Simulation summary

[DFT (PBE)] TiSiO4 (Cmmm), +1.6% uniaxial strain along [100] (remark: doubtful): mean electronic relative permittivity = 5.772
[GFN1-xTB (tight binding)] WMo3S6Se2 (Pm), +1% uniaxial strain along [010], other dimensions held (remark: doubtful: it relaxed to a cell whose proportions differ from the given one's by over 8%): calculated band gap = 1.0 eV
[DFT (PBEsol)] ordered Hg0.5Zn0.5S (Cm): volume = 22 Å³ per atom
[DFT (PBE)] CuAl2-type chromium diantimonide, spins alternating (110) planes: magnetic moment = 0.0 μB per atom; vs experimental value: CrSb2 (I4/mcm): saturation moment per atom = 0.4 μB (saturation moment)